Calculated properties

compound, space group, functional, result, observed
Ti₂Sn(PO₄)₃, R3̄c, r2SCAN+U, bandgap pressure coefficient αP -6.1 meV/GPa; calculated band gap volume deformation potential 0.82 eV; d ln M/d ln V 0.52; K 134 GPa, -
lanthanum zirconium oxide pyrochlore, -, r²SCAN, bandgap pressure coefficient αP -2.8 meV/GPa; calculated band gap volume deformation potential 0.48 eV; calculated volume deformation potential of the minimum direct band gap 0.48 eV; K 170 GPa, "bulk modulus 168 GPa (powder, synchrotron XRD in a diamond anvil cell)"
Ta₃NbS₆, P6₃22, r²SCAN, bandgap pressure coefficient αP -1.1 meV/GPa; calculated band gap volume deformation potential 0.12 eV; calculated volume deformation potential of the minimum direct band gap -2.82 eV; d ln M/d ln V 0.69; K 109 GPa, -
La₂Bi₂Ti₃O₁₂, Fmm2, r²SCAN, bandgap pressure coefficient αP -8.3 meV/GPa; calculated band gap volume deformation potential 0.81 eV; K 97.3 GPa, -